DFT results

crystal  symmetry  case  theory  computed bandgap [eV]  experimental value
K$_{3}$Cu$_{3}$As$_{2}$  R$\bar{3}$m, rhombohedral  -  HSEsol  2.13  -
TaInSe$_{2}$  P$\bar{6}$m2, hexagonal  in the unit cell of TaInS$_{2}$  PBE  0.00  -
WS  P$\bar{6}$m2, hexagonal  -  PBEsol  0.00  -
ZrTiSiGe  Pm  -  PBEsol  0.00  -
Ag2Cd  I4/mmm  -1.5% biaxial strain in the (001) plane  WC  0.00  -
Cs$_{3}$La$_{3}$Si$_{2}$I$_{4}$  Cc, monoclinic  -  HSE06@PBE  1.06  -
ordered Hf$_{0.75}$Zr$_{0.25}$O$_{2}$  P$\bar{4}$m2, tetragonal  -  GW (G0W0 from PBE)  6.01  -
VTe2  -  sheet, on the lattice of CrTe2  PW91  0.00  -
KLaTi2O6  Amm2  -  B3LYP  3.86  -
In$_{3}$Se$_{2}$S  -  two-dimensional structure, isotropic in-plane strain of +1%  HSE06@PBE  2.11  -
RbW$_{2}$O$_{6}$  Fd$\bar{3}$m, cubic  -0.8% equibiaxial strain in (001)  LDA  0.00  -
In$_{3}$Ag$_{5}$O$_{4}$  Pm, monoclinic  -  PBEsol  0.00  -
HfSi$_{4}$C$_{5}$  P3m1, trigonal  -  MS2  1.18  -
La$_{2}$Ti$_{2}$O$_{7}$ pyrochlore  -  -  HSE06  4.46  La2Ti2O7 (monoclinic perovskite, P21): band gap = 3.8 eV
Sn$_{7}$Ge$_{3}$Si$_{2}$  P3m1, trigonal  under uniaxial strain of -2.4% in the [1$\bar{1}$00] direction, other dimensions fixed  HSE03  0.00  -
W2Mo2STe7  Pm  -2% uniaxial strain along [100]  PBE  0.72  -
CuPt-ordered GaAlAs2  R3m  -  r²SCAN  1.33  -
ZnPbO$_{2}$  P4mm, tetragonal  external pressure of 3 GPa  GLLB-SC  3.24  -
Na$_{3}$SI  Pm$\bar{3}$m, cubic  -  HSE06@PBE  3.42  -
HfMoO5  I4mm  -  optB88-vdW  0.87  -
VOCl  Pmmn, orthorhombic  -  LDA  0.00  band gap = 2.0 eV (orthorhombic layered oxyhalide (FeOCl type), optical absorption)
GaP  -  -  RPBE+D3  1.68  band gap = 2.24 eV (300 K)
cubic perovskite BaSnO$_{3}$  -  [110] axis strained uniaxially by +0.75%  PBE  0.60  unstrained BaSnO3 (perovskite, Pm-3m): band gap = 3.1 eV
2H-WSe$_{2}$  P6$_{3}$/mmc, hexagonal  -4.5% equibiaxial strain in (0001)  GW (G0W0 from PBE)  1.10  unstrained WSe2 (2H, P63/mmc): band gap = 1.2 eV (bulk, indirect)